Calculated properties

ordered Ba₀.₅Sr₀.₅IrGe₃ (Amm2); GGA-PBEsol; lattice constant a 6.348 Å; lattice constant b 6.331 Å; lattice constant c 10.11 Å; density 8.538 g/cm³; mean distance to the nearest neighbour 2.614 Å
IrRbNaKH₆ (F4̄3m); LDA (remark: doubtful: the cell is unstable against strain in DFT); elastic constant C11 82.44 GPa; elastic constant C12 9.00 GPa; elastic constant C44 -35.14 GPa
ScMgSe₂ (R3̄m); GGA-PBEsol; resistivity times mean free path, ρλ (mean over directions) 17.54 10⁻¹⁶ Ω m²; resistivity times mean free path, ρλ (in the basal plane) 15.27 10⁻¹⁶ Ω m²; resistivity times mean free path, ρλ (along c) 24.96 10⁻¹⁶ Ω m²; Poisson's ratio (Hill average) 0.252; longitudinal speed of sound in a polycrystal 5.307 km/s; transverse speed of sound in a polycrystal 3.057 km/s
LiZn2GaO4 (I-42m), on the lattice of LiZn2AlO4; r²SCAN; calculated smallest direct gap 2.410 eV
ZrBaN₂ (I4̄2d); DSH; calculated smallest direct gap 3.362 eV [observed: ZrBaN2 (P4/nmm): smallest direct gap = 1.99 eV (298 K, diffuse reflectance)]
ordered Ga₀.₈Al₀.₂P₀.₆As₀.₄ (Imm2); MACE-MPA-0 (machine-learned potential); shear modulus (Hill average) 41.32 GPa; Young's modulus (Hill average) 105.7 GPa; Poisson's ratio (Hill average) 0.279; Vickers hardness (empirical estimate) 6.240 GPa; longitudinal speed of sound in a polycrystal 5.691 km/s; transverse speed of sound in a polycrystal 3.151 km/s
MgCN₂ (magnesium cyanamide) (R3̄m); HSE; calculated smallest direct gap 5.903 eV
Hg₃BeMg₂Se₃Te₃ (Cm); WC (remark: doubtful: it includes the strain energy of another functional's geometry); formation energy -0.49 eV/atom
PdAu (I4₁/amd), in the AuCu lattice; GGA-PBEsol; density of states within about 0.2 eV of the Fermi level 0.622 states/eV per atom; mean Fermi velocity 4.392 10⁵ m/s
ordered Sn₀.₂₅Ge₀.₇₅ (Cm); r²SCAN; density of states within about 0.4 eV of the Fermi level 0.057 states/eV per atom
ZnMg₂N₂ (I4/mmm), (100) in-plane biaxial strain of -3.6%; GGA-PBEsol; volume 11.1 Å³/atom
K3LuBi2O8 (P-3m1); SevenNet-0 (machine-learned potential); volume 18.8 Å³/atom